crystal & space group & system & experiment & functional & remark & result \\
\hline
SrCoOTe & Cmcm & - & - & GGA-PBEsol & - & lowest optical phonon at the zone centre (negative if imaginary) 34.42 cm⁻¹ \\
MnFeB & Ima2 & - & - & GGA-PBEsol & - & density of states within about 0.2 eV of the Fermi level 1.110 states/eV per atom; spin polarisation near the Fermi level 34.56 %; largest spin moment on one atom 0.786 μB \\
L12 Ni$_3$Mn & - & - & ordered moment = 3.5 μB (for Mn, roughly) & vdW-DF-cx & - & density of states within about 0.2 eV of the Fermi level 1.146 states/eV per atom; mean Fermi velocity 2.194 10⁵ m/s; spin polarisation near the Fermi level 7.78 %; largest spin moment on one atom 3.043 μB \\
ordered InP$_{0.75}$Sb$_{0.25}$ & R3m & - & - & GGA-PBEsol & - & bulk modulus 58 GPa \\
LiCuNiTi & P4mm & - & - & MACE-MPA-0 (machine-learned potential) & doubtful: it relaxed to a cell whose proportions differ from the given one's by over 8% & shear modulus (Hill average) 20.88 GPa; Young's modulus (Hill average) 54.95 GPa; elastic constant C11 65.62 GPa; elastic constant C12 35.84 GPa; elastic constant C13 46.42 GPa; elastic constant C33 58.95 GPa \\
FeCuBr$_4$ & Cmmm & - & - & GGA-PBEsol & doubtful & largest spin moment on one atom 3.550 μB \\
ordered Si$_{0.5}$Ge$_{0.5}$ & P$\bar{6}$m2 & under uniaxial strain of +1.6% in the [11$\bar{2}$0] direction, other dimensions fixed & - & PET-OMat-S (machine-learned potential) & - & energy relative to the unstrained cell 2.361 meV/atom; uniaxial stress, positive in tension 2.176 GPa \\
scandium(III) selenide & R$\bar{3}$m & - & - & MACE-MPA-0+D3(BJ) (machine-learned potential) & - & shear modulus (Hill average) 23.85 GPa; Young's modulus (Hill average) 57.86 GPa; elastic constant C11 101.1 GPa; elastic constant C12 20.00 GPa; elastic constant C13 5.68 GPa; elastic constant C33 55.18 GPa \\